Within SevenNet-0 (machine-learned potential), K2TiTeO6 (space group Amm2, no. 38) is found to have a lowest optical phonon at the zone centre (negative if imaginary) of 128.7 cm⁻¹.
Within Stillinger-Weber (force field), ordered CdS0.5Se0.5 (space group P-4m2, no. 115) (-1.5% biaxial strain in the (001) plane) (remark: without LO-TO splitting) is found to have a highest zone-center phonon of 370 cm-1.
Within PBEsol, HfZrSi2O8 (space group I-4m2, no. 119) (-2.4% uniaxial strain along [100], other dimensions held) (remark: doubtful) is found to have an electron effective mass of 1.75 m_e.
ordered In0.75Ga0.25Se (space group Cmmm, no. 65) was studied in rev-vdW-DF2, where its calculated band gap equals 0.00 eV.
Within PBEsol, Pd3AgCuIn (space group P3m1, no. 156) is found to have a density of states within about 0.2 eV of the Fermi level of 0.363 states/eV per atom.
Within r2SCAN, CdMnSeTe (space group Cm, no. 8) is found to have an electron effective mass of 0.17 m_e.
Within PET-OMat-S (machine-learned potential), MoIrO6 (space group P4/mmm) (at 5 GPa) is found to have a volume of 13.4 Å³/atom.
ScBi2FeO6 (space group R3) was studied in PET-OMat-S (machine-learned potential), where its shear modulus (Hill average) equals 48.29 GPa, its Young's modulus (Hill average) equals 125.3 GPa, its elastic constant C11 equals 206.1 GPa, its elastic constant C12 equals 105.3 GPa, its elastic constant C13 equals 50.49 GPa and its elastic constant C33 equals 141.5 GPa.
Within r2SCAN+rVV10, Zr2Sn2S7Se (space group P3m1, no. 156) (at 1 GPa) is found to have a calculated band gap of 0.72 eV.
Zr4V4W3Re (space group C2/m) (+1% uniaxial strain along [100]) was studied in AM05 (remark: doubtful), where its density of states within about 0.4 eV of the Fermi level equals 0.925 states/eV per atom.
Cd4Te3Se (space group P-43m) was studied in PET-OMAD-S (machine-learned potential), where its volume equals 32.7 Å³/atom.
Within PBEsol, PbSi2Ge3 (space group Cm) (+0.75% biaxial strain in the (100) plane) is found to have a density of states within about 0.4 eV of the Fermi level of 0.131 states/eV per atom, an energy relative to the unstrained cell of 0.860 meV/atom and a mean in-plane stress, positive in tension of 0.757 GPa.
Au4Ag5Sn3 (space group P3m1) (-1.2% biaxial strain in the (0001) plane) was studied in PBEsol, where its lattice constant a equals 4.657 Å, its lattice constant c equals 11.70 Å, its density equals 12.72 g/cm³, its mean distance to the nearest neighbour equals 2.838 Å, its shortest distance from Au to its first shell of neighbours equals 2.820 Å and its longest distance from Au to its first shell of neighbours equals 3.386 Å.
fluorite-type NiSi2 (-1.5% biaxial strain in the (111) plane) was studied in PBE, where its density of states at the Fermi level equals 0.303 states/eV per atom, its mean Fermi velocity equals 6.405 10⁵ m/s, its energy relative to the unstrained cell equals 4.699 meV/atom and its mean in-plane stress, positive in tension equals -4.095 GPa.
Within PBEsol, Au2In3Sb (space group R3m) (-1% biaxial strain in the (0001) plane) is found to have a strain normal to the (0001) plane of 1.189 %.
A sheet of SnSSe was studied in HSE06@PBE, where its calculated band gap equals 1.63 eV.
Within LDA, Sn2S3Se (space group Pm) (+1% biaxial strain in the (100) plane) is found to have a hole mass (harmonic mean over directions) of 0.525 m_e, an energy relative to the unstrained cell of 1.976 meV/atom and a mean in-plane stress, positive in tension of 1.376 GPa.
Within r2SCAN, CoNi4Si10 (space group R-3m, no. 166) (-2.25% uniaxial strain along [0001]) is found to have a mean transverse strain of 0.503 %.
Within PBE, CuMnSeTe (space group R3m, no. 160) (remark: not the ground state) is found to have a magnetic moment of 1.01 μB/atom.
Within PBE, BaSrTa2O6 (space group Amm2, no. 38) (+2.4% uniaxial strain along [100], other dimensions held) (remark: doubtful) is found to have an energy relative to the unstrained cell of 7.395 meV/atom.
Within LDA, L10 NiCu is found to have a volume of 10.4 Å³/atom.
SiC (space group R-3m, no. 166) (+0.8% uniaxial strain along [11-20]) was studied in PBE (remark: without LO-TO splitting), where its highest zone-center phonon equals 870 cm-1. In the lab, unstrained SiC (3-layer polytype, F-43m) shows a highest zone-centre phonon of 795 cm⁻¹ (Raman).
Within PBE+D3(BJ), AlB6N7 (space group Fmm2, no. 42) is found to have a calculated smallest direct gap of 3.679 eV.
Within PET-OMat-S (machine-learned potential), KLiHfN2 (space group P-4m2, no. 115) is found to have an elastic constant C44 of 6.59 GPa and a Poisson's ratio (Hill average) of 0.319.